Calculated properties

formula  symmetry  system  lab value  method  remark  top zone-centre optical mode [1/cm]
monoclinic KH$_{2}$PO$_{3}$S  Cm  (100) plane strained biaxially by +1%  -  PBEsol  without LO-TO splitting  2288
MnFe4Pd5  P2/m  -  -  MACE-MPA-0 (machine-learned potential)  without LO-TO splitting  224
wurtzite SiGe  -  +2% axial strain along [1$\bar{1}$00] at fixed cross-section  Si0.5Ge0.5 (diamond-type random alloy, Fd-3m): highest zone-centre phonon = 490 cm⁻¹ (film, 300 K, Raman scattering)  GFN1-xTB (tight binding)  without LO-TO splitting  322
tetragonal MnFe  P4/mmm  -4.5% biaxial strain parallel to (100), zero out-of-plane strain  -  PBEsol  doubtful; without LO-TO splitting  263
tetragonal Sr$_{2}$FePtO$_{6}$  P4/mmm  -  -  PET-OMat-S (machine-learned potential)  without LO-TO splitting  628
hexagonal ScFe$_{4}$AlN$_{2}$  P$\bar{6}$m2  -  -  MACE-MPA-0 (machine-learned potential)  not the ground state; without LO-TO splitting  444
perovskite KMgH$_{3}$  -  (001) plane strained biaxially by +1.5%  -  PBE+D3  without LO-TO splitting  1204
δ-HAlO$_{2}$  Pmn2$_{1}$  -  HAlO2 (boehmite, orthorhombic, Cmc21): highest zone-centre phonon = 3290 cm⁻¹ (powder, 300 K, FTIR)  PBEsol  without LO-TO splitting  2200
rhombohedral ScInN$_{2}$  R$\bar{3}$m  -  -  PBE  without LO-TO splitting  560
LuAuAl  F-43m  -  -  PBE  without LO-TO splitting  194
rhombohedral GaAlSb$_{2}$  R3m  -  -  r²SCAN  without LO-TO splitting  320
B2 VRu  -  -  -  PET-OMAD-S (machine-learned potential)  without LO-TO splitting  162
tetragonal Sc$_{2}$InN$_{3}$  I4/mmm  -2.25% uniaxial deformation along [001]  -  LDA  without LO-TO splitting  623
monoclinic PdNi$_{3}$Ge$_{4}$  Pm  -  -  SevenNet-0 (machine-learned potential)  without LO-TO splitting  253
hcp Co  P63/mmc  +2.4% biaxial strain in the (0001) plane, other dimensions held  -  PET-OMat-S (machine-learned potential)  without LO-TO splitting  249
cubic Pb$_{2}$AlTaO$_{6}$  Fm$\bar{3}$m  in the Ba$_{2}$AlTaO$_{6}$ lattice  -  PBE  without LO-TO splitting  746